Calculated properties

Calculations on CaRh2O6 (space group P-31m, #162) with WC yield a density of states within about 0.2 eV of the Fermi level of 0.856 states/eV per atom, a spin polarisation near the Fermi level of 35.34 % and a largest spin moment on one atom of 0.395 μB.
With PBEsol, we obtain for In3AlN3As (space group Cm, #8) (using the Ga3AlN3As cell parameters) a theoretical band gap of 0.00 eV.
With HSE06, we obtain for Al2CS (space group P-4m2) (+4.5% shear strain between [001] and [110]) a theoretical band gap of 1.08 eV.
Calculations on Mg2NbO3 (space group Immm, #71) (using the Mg2VO3 cell parameters) with PET-OMat-S (machine-learned potential) yield a highest zone-centre vibration of the computed cell of 568.2 cm⁻¹.
With PET-OMat-S (machine-learned potential), we obtain for InAl2PAs2 (space group I-4m2, #119) (remark: without LO-TO splitting) a top optical phonon of 391 cm⁻¹.
Calculations on diiron silicide (space group P-3m1, #164) (+1% (0001) biaxial strain) with r²SCAN yield a density of states within about 0.2 eV of the Fermi level of 0.708 states/eV per atom, a spin polarisation near the Fermi level of -27.95 % and a largest spin moment on one atom of 2.709 μB.
Calculations on MgHfCu2Ga2 (space group P-3m1) with HSE06 yield a theoretical band gap of 0.00 eV.
With r2SCAN0, we obtain for PbAl2Si2O8 (space group P-3, #147) a theoretical smallest direct gap of 6.752 eV.
Calculations on GaB3N4 (space group Pm) with PET-MAD-S 1.6 (machine-learned potential) (remark: without LO-TO splitting) yield a top optical phonon of 1286 cm⁻¹.
With LDA, we obtain for ZrSn3Se8 (space group R-3m) (remark: without LO-TO splitting) a top optical phonon of 244 cm⁻¹.
With r²SCAN, we obtain for La4Pd2Zn2BC (space group I4/mmm) a lowest optical phonon at the zone centre (negative if imaginary) of 10.71 cm⁻¹.
Calculations on Mg2InPN4 (space group Pmn21, #31) with MACE-MPA-0 (machine-learned potential) yield a volume of 12.2 Å³ per atom.
As measured, SiS2 (Ibam) has a formation enthalpy of -250 kJ/mol (298 K, thermochemical tables). With LDA, we obtain for CdI2-type silicon(IV) sulfide an energy of formation of -0.75 eV per atom.
Calculations on Y2RuCoZn (space group Imm2, #44) with TM (remark: doubtful: it includes the strain energy of another functional's geometry) yield an energy of formation of -0.24 eV per atom.
With r2SCAN+SOC, we obtain for YAu5 (space group F-43m, #216) an energy of formation of -0.49 eV per atom.
With LDA, we obtain for GaIn2BP4 (space group Amm2, #38) an energy of formation of -0.09 eV per atom.
With GAM, we obtain for ZrCuIn (space group F-43m, #216) (remark: without LO-TO splitting) a top optical phonon of 212 cm⁻¹.
Calculations on Ag2GaBTe4 (space group I-4, #82) with PET-OMAD-S+D3(BJ) (machine-learned potential) yield a shear modulus (Hill average) of 18.30 GPa, a Young's modulus (Hill average) of 49.89 GPa, an elastic constant C11 of 83.00 GPa, an elastic constant C12 of 53.50 GPa, an elastic constant C13 of 51.78 GPa and an elastic constant C33 of 69.50 GPa.
Calculations on cupric molybdate-III with PBEsol+SOC (remark: not the ground state) yield a density of states within about 0.4 eV of the Fermi level of 0.238 states/eV per atom, a largest spin moment on one atom of 0.544 μB and a largest orbital moment on one atom, in size of 0.051 μB.
Calculations on NiAgAl2 (space group R3m) with r2SCAN+rVV10 yield a density of states within about 0.2 eV of the Fermi level of 0.409 states/eV per atom and a mean Fermi velocity of 5.601 10⁵ m/s.
Calculations on Ti3Ni (space group P4/mmm, #123) with LDA (VWN) yield a theoretical band gap of 0.00 eV.
Calculations on Ga2Al2N3Sb (space group Cmm2, #35) with PBEsol yield a density of states within about 0.2 eV of the Fermi level of 0.328 states/eV per atom.
Calculations on TaPd2Ni (space group P4/mmm) (-1.2% biaxial strain in the (001) plane) with HSE06 yield a lowest optical phonon at the zone centre (negative if imaginary) of 104.4 cm⁻¹.
Calculations on SrIrAs (space group P63/mmc) with HSE06 yield a volume of 23.2 Å³ per atom.
Calculations on SrCuSF (space group P4/nmm) with PET-OMAD-S (machine-learned potential) yield a bulk modulus of 72 GPa.
Calculations on HfCuGaAl (space group Pmmm, #47) with MS1 (remark: doubtful: it includes the strain energy of another functional's geometry) yield an energy of formation of -0.42 eV per atom.
Calculations on BiSb3Se4Te2 (space group Pm, #6) with vdW-DF3-opt1 yield a volume of 28.8 Å³ per atom.
Calculations on Cu4TiTe4 (space group I-42m, #121) (at 4 GPa) with r²SCAN yield a static permittivity of 13.1.
With PET-OMAD-S (machine-learned potential), we obtain for Ba3Ti2S7 (space group I4/mmm, #139) (at 1 GPa) a volume of 23.1 Å³ per atom.
Calculations on Sn7Ge (space group I-42m, #121) with LDA yield a volume of 25.1 Å³ per atom.
Calculations on VPdNi2Ge2 (space group P4mm, #99) with r²SCAN yield a lowest optical phonon at the zone centre (negative if imaginary) of 97.05 cm⁻¹.
Calculations on Li2MgCl2Br2 (space group Cmmm) with r²SCAN yield a lattice constant a of 7.406 Å, a lattice constant b of 10.86 Å, a lattice constant c of 3.744 Å, a density of 2.966 g/cm³ and a mean distance to the nearest neighbour of 2.587 Å.